diamond (carbon), -1% uniaxial strain along [110]
functional: r2SCAN+D3(BJ)
lowest optical phonon frequency at Γ (imaginary shown as negative): 1330 cm-1
mean electronic dielectric constant ε$_{∞}$: 5.756
long-wavelength refractive index n$_{∞}$ averaged over polarisation directions: 2.399
experiment: unstrained C (diamond, Fd-3m): electronic permittivity = 5.7 (from n squared), refractive index = 2.42 (visible light)

monoclinic HfFe$_{5}$Sn$_{2}$Ge$_{2}$ in Cm
functional: r2SCAN
density of states within about 0.2 eV of the Fermi energy: 0.530 states/eV per atom
spin polarisation in the vicinity of the Fermi level: -26.69 %
largest local spin magnetic moment μ$_{spin}$: 2.783 μB

2H-WSe2 in P63/mmc, at 1 GPa
functional: GFN1-xTB (tight binding)
average volume per atom: 18.5 Å3/atom
experiment: WSe2 (P63/mmc) at ambient pressure: volume = 20.15 Å³/atom (diffraction)

hexagonal WSSe in P$\bar{6}$m2
functional: PBE+D3(BJ)
directionally averaged hole effective mass (harmonic mean): 0.715 m0

monoclinic ZrTi$_{3}$Si$_{3}$Ge in Pm, +0.75% biaxial strain in the (010) plane
functional: PBEsol
distance from silicon to the furthest atom in its first coordination sphere: 2.874 Å
lattice strain perpendicular to the (010) planes: -0.564 %

HfTi2O6 in C2
functional: PBEsol
remark: without LO-TO splitting
top zone-centre optical mode: 973 cm-1

rhombohedral barium titanate, +3% biaxial strain in the (0001) plane
functional: GW (G0W0 from LDA)
theoretical energy gap: 4.27 eV
experiment: unstrained BaTiO3 (perovskite, P4mm): band gap = 3.3 eV (approximate)

tetragonal ordered MgS$_{0.2}$Te$_{0.8}$ in I4/mmm
functional: PBE
average electron effective mass: 0.24 m0

Ca2OF2 in Cmmm, at 4.5 GPa
functional: GLLB-SC
remark: doubtful
directionally averaged hole effective mass (harmonic mean): 2.753 m0

Ga2Te5 in I4/m
functional: PBE
theoretical E$_{g}$ (direct): 1.029 eV
experiment: Ga2Te5 (I4/m): smallest direct gap = 1.36 eV (film, optical absorption corrected for scattering)

orthorhombic Ni$_{2}$PdIn$_{3}$ in Cmmm
functional: r2SCAN
average volume per atom: 18.2 Å3/atom

MnFe2Pd3Ni6 in Pm, -1.5% uniaxial strain along [001]
functional: PBEsol
unit-cell parameter a: 5.128 Å
b: 3.648 Å
c-axis lattice parameter: 7.974 Å
density ρ: 9.794 g cm⁻³
average distance from each atom to its closest neighbor: 2.473 Å
smallest first-neighbour distance of palladium: 2.495 Å

corundum-type indium oxide
functional: r2SCAN
average electron effective mass: 0.19 m0
experiment: In2O3 (Ia-3): electron mass = 0.3 m_e (crystalline)

rhombohedral Na$_{2}$NbBiO$_{6}$ in R3
functional: PBEsol
heat of formation: -1.88 eV atom⁻¹

tetragonal Sc$_{5}$YN$_{6}$ in P4/mmm
functional: vdW-DF-cx
remark: doubtful: differences from other cells or methods may come from unequal k-meshes, smearings or other settings
lowest optical phonon frequency at Γ (imaginary shown as negative): 120.8 cm-1

antifluorite magnesium plumbide, -0.75% biaxial strain in the (001) plane
functional: PBEsol
E$_{strained}$ − E$_{unstrained}$: 0.763 meV per atom
half-trace of the in-plane stress tensor (compression negative): -0.609 GPa